CoZnSn2O6 (space group R3, No. 146) by GGA-PBEsol → bulk elastic modulus 168 GPa
InGa2N3 (space group I-4m2, No. 119) by r²SCAN → volume per atom 13 Å^3/atom
NbSeS4 (space group C2/c) by HISS → computed band gap Eg 0.0 eV
Rb2BaMgSb2 (space group P-4m2) by PET-OMAD-S (machine-learned potential) → C44 5.59 GPa, VRH Poisson's ratio 0.317, longitudinal sound speed in the polycrystalline material 2.638 km/s, vt (polycrystal) 1.366 km/s, Debye temperature from elastic constants 132.3 K
Ag5Sn (space group C2), -2% biaxial strain in the (100) plane by GGA-PBEsol → volume per atom 17 Å^3/atom
tellurium (space group P3121, No. 152), +0.5% uniaxial strain along [0001] by GGA-PBEsol (remark: doubtful: it relaxed to a cell whose proportions differ from the given one's by over 8%; without LO-TO splitting) → maximum zone-center phonon frequency (no LO-TO splitting) 125 cm^-1 [measured: unstrained Te (P3121): highest zone-centre phonon = 141.2 cm⁻¹ (powder, Raman)]
MgSn2S3 (space group P-3m1, No. 164) by PET-MAD-S 1.6 (machine-learned potential) → Hill shear modulus 33.12 GPa, aggregate Young's modulus Y (VRH) 84.28 GPa, C11 96.02 GPa, C12 36.47 GPa, C13 47.19 GPa, C33 103.8 GPa
HfMn2Cu2Zn (space group Imm2, No. 44) by vdW-DF2 → density of states within about 0.4 eV of the Fermi energy 0.961 states/eV per atom
BaCuGe3 (space group Fmm2, No. 42) by GGA-PBEsol → volume per atom 20 Å^3/atom
bismuth tetratitanate (space group C2/m, No. 12) by MACE-MPA-0 (machine-learned potential) (remark: without LO-TO splitting) → maximum zone-center phonon frequency (no LO-TO splitting) 863 cm^-1
Rb2SeBr4 (space group I4/mmm, No. 139) by rSCAN → volume per atom 38 Å^3/atom
YRu2P2 (space group I4/mmm, No. 139), +2.25% shear strain between [100] and [001] by GGA-PBEsol (remark: without LO-TO splitting) → maximum zone-center phonon frequency (no LO-TO splitting) 437 cm^-1
calcium silicon nitride (space group I-42d, No. 122) by LDA → E_f -1.6 eV/atom
CoTlSi (space group P21/m, No. 11) by optB86b-vdW (remark: doubtful: it relaxed to a cell whose proportions differ from the given one's by over 8%) → volume per atom 17 Å^3/atom
AlSi3C3N (space group Pm, No. 6) by PBEsol on HSE06 bands+SOC → orientation-averaged electron mobility at 300 K 764.9 cm²/(V s), directionally averaged hole mobility at 300 K 227.8 cm²/(V s)
Li2Ba2ZrSe3S2 (space group C2/m, No. 12) by GGA-PBEsol → E_f -1.7 eV/atom
SrLaAgSe3 (space group Cmcm, No. 63) by GGA-PBEsol → lowest Γ-point phonon frequency excluding acoustic modes (imaginary reported as negative) 37.45 cm^-1
HfGeO4 (space group I-4m2) by GGA-PBEsol (remark: doubtful) → mh* (harmonic average over directions) 3.761 m_0
NaLiAg2HfS4 (space group P-42m, No. 111), +2% biaxial strain in the (001) plane by PET-OMat-S (machine-learned potential) → strain energy 4.116 meV atom⁻¹, mean in-plane stress σ∥ (positive = tensile) 1.269 GPa
LiCdAs (space group R-3m, No. 166) by rev-vdW-DF2 (remark: without LO-TO splitting) → maximum zone-center phonon frequency (no LO-TO splitting) 331 cm^-1
RbLiCdTe2 (space group I-4m2) by LDA → electron band mass 0.14 m_0
PtSn3S7Se (space group R3m, No. 160) by GGA-PBEsol (remark: without LO-TO splitting) → maximum zone-center phonon frequency (no LO-TO splitting) 335 cm^-1
Sr2IrPtC2 (space group Pmmm, No. 47) by r²SCAN → lattice parameter along the a axis 3.844 Å, unit cell dimension b 3.828 Å, c-axis lattice parameter 8.118 Å, density 8.153 g/cc, average nearest-neighbor distance 2.200 Å, average bond length from C to its 2 closest atoms 1.918 Å
Hg6SSe2Te3 (space group P3m1, No. 156) by GGA-PBEsol (remark: without LO-TO splitting) → maximum zone-center phonon frequency (no LO-TO splitting) 235 cm^-1
Ag2Te2Se (space group C2/m), +3.6% shear strain between [100] and [010] by GGA-PBEsol → average nearest-neighbor distance 2.750 Å, shortest Se nearest-neighbour distance 2.770 Å, distance from selenium to the furthest atom in its first coordination sphere 2.783 Å
HfAuAl (space group F-43m) by PBEsol+SOC → electron band mass 0.47 m_0
sulphur trioxide (space group P21/c, No. 14), +0.75% biaxial strain in the (001) plane by rVV10 → strain energy 0.226 meV atom⁻¹, mean in-plane stress σ∥ (positive = tensile) 0.360 GPa
Cs2P2SO5 (space group Imm2, No. 44), +1% biaxial strain in the (001) plane by r²SCAN → lowest Γ-point phonon frequency excluding acoustic modes (imaginary reported as negative) -43.55 cm^-1, average ε∞ 2.298, static refractive index n(0) averaged over directions 1.516
AuCaSb (space group F-43m, No. 216) by r²SCAN-L → volume per atom 26 Å^3/atom [measured: AuCaSb (P63/mmc): volume = 23.85 Å³/atom (diffraction)]
Au4Zn2Al (space group I4/mmm, No. 139) by vdW-DF-cx (remark: doubtful: it relaxed to a cell whose proportions differ from the given one's by over 8%) → E_f -0.2 eV/atom
rhombohedral antimony (space group R-3m, No. 166), +3% biaxial strain in the (10-10) plane by HSE → lowest Γ-point phonon frequency excluding acoustic modes (imaginary reported as negative) 122.3 cm^-1
AgCuIn (space group I4mm, No. 107), -4.5% biaxial strain in the (100) plane by optB88-vdW → density of states within about 0.2 eV of the Fermi energy 0.301 states/eV per atom, average vF 11.30 10⁵ m/s, strain energy 8.516 meV atom⁻¹, mean in-plane stress σ∥ (positive = tensile) -1.373 GPa